Simulation summary

Formula & Space group & System & Functional & Remark & Result & experimental value \\
\hline
MnO$_{6}$RbWY & P2$_{1}$ & - & r²SCAN+U+rVV10 & - & volume 13.8 Å³ per atom & - \\
Hf6FeAl2 & P-62m & - & DFT (r2SCAN) & - & shear modulus 65 GPa; Young's modulus 164 GPa & - \\
Fe$_{3}$GaTa$_{2}$ & P6$_{3}$/mmc & - & DFT (r2SCAN) & - & density 12.14 g/cm³; energy above competing phases -37 meV/atom; cohesive energy 5.67 eV/atom; states at Fermi level 0.69 per eV per atom & - \\
SmNi₂Sn₂ & P2₁/m & - & DFT (r2SCAN) & - & density 8.64 g/cm³; energy above competing phases -30 meV/atom; states at Fermi level 0.51 per eV per atom & - \\
Ir$_{24}$O$_{47}$ & Amm2 & without spin polarization & DFT (r2SCAN) & - & density 11.73 g/cm³; cohesive energy 5.20 eV/atom; states at Fermi level 0.473 per eV per atom & - \\
(041)-oriented Ag$_{4}$BaGa$_{2}$ surface & Cmmm & - & RPBE & - & adsorption energy of S by RPBE -1.522 eV & - \\
Ge$_{16}$MnP$_{32}$Zn$_{15}$ & I-4 & - & DFT (r2SCAN) & - & density 4.14 g/cm³; energy above competing phases 5 meV/atom; cohesive energy 3.34 eV/atom & - \\
Bi$_{2}$Ca$_{2}$O$_{5}$ & P2$_{1}$/m & - & r²SCAN+rVV10 & no self-trapped carrier was found & hole self-trapping energy 0.00 eV & - \\
KNi$_{2}$S$_{2}$ & P-3m1 & - & DFT (r2SCAN) & - & bulk modulus 63 GPa & - \\
Cu$_{4}$O$_{32}$SbW$_{8}$Y$_{3}$ & C2 & without spin polarization & hybrid DFT (HSE06) & - & volume 12.5 Å³ per atom & - \\
CdNa$_{3}$O$_{16}$Rh$_{8}$ & Pm & - & DFT (r2SCAN) & - & density 7.07 g/cm³; energy above competing phases 13 meV/atom; cohesive energy 4.49 eV/atom; states at Fermi level 0.32 per eV per atom & - \\
HfWTc2 & Fm-3m & (211) surface & DFT (r2SCAN) & - & work function 3.86 eV & - \\
(110)-oriented Fe$_{8}$Ga surface & I4/mmm & - & the study of adsorption in BEEF-vdW (on RPBE's structures) & - & spread of the adsorption energy of O over BEEF-vdW's ensemble 0.21 eV & - \\
S$_{3}$V & P2$_{1}$/m & - & r²SCAN+D4 & - & density 3.41 g/cm³; energy above competing phases 27 meV/atom & - \\
RbSe$_{2}$Y & R-3m & - & r²SCAN+rVV10 & - & computed band gap 2.28 eV & - \\
RhSn$_{4}$ & I4$_{1}$/acd & - & DFT (r2SCAN) & - & computed band gap 0.00 eV & - \\
V3Mo13 & Amm2 & - & DFT (r2SCAN) & - & volume 15.2 Å³ per atom & - \\
(133)-oriented InMgNi surface & Fddd & without spin polarization & DFT-PBEsol & - & surface energy 1.18 J/m² & - \\
MgN$_{2}$Ta & R-3m & - & DFT (r2SCAN) & - & net moment 0.00 μB per atom & - \\
ScAuGe & P63mc & - & r²SCAN+rVV10 & - & volume 18.4 Å³ per atom & volume 18.34 Å³/atom (diffraction) \\
C$_{5}$Ta$_{2}$Zr$_{3}$ & R-3m & - & DFT (r2SCAN) & - & density 9.47 g/cm³; energy above competing phases 6 meV/atom; cohesive energy 8.00 eV/atom; states at Fermi level 0.24 per eV per atom & - \\
fresnoite (Ba$_{2}$O$_{8}$Si$_{2}$Ti) & - & (210) surface & DFT (r2SCAN) & from the mean of two faces 2.0 eV apart; about 0.8 eV less on a face of like energy; a learned potential puts a cut that couldn't be used 0.43 J/m² lower & semilocal electron affinity 2.24 eV; semilocal ionisation energy 6.64 eV & - \\
ordered Mg$_{0.8}$Cd$_{0.2}$Te & I-4 & - & DD-RSH-CAM with spin-orbit coupling & - & computed excess of the least direct gap over the band gap by DD-RSH-CAM 0.00 eV & - \\
Gd2HfN3 & P-3m1 & - & DFT (r2SCAN) & - & volume 13.8 Å³ per atom & - \\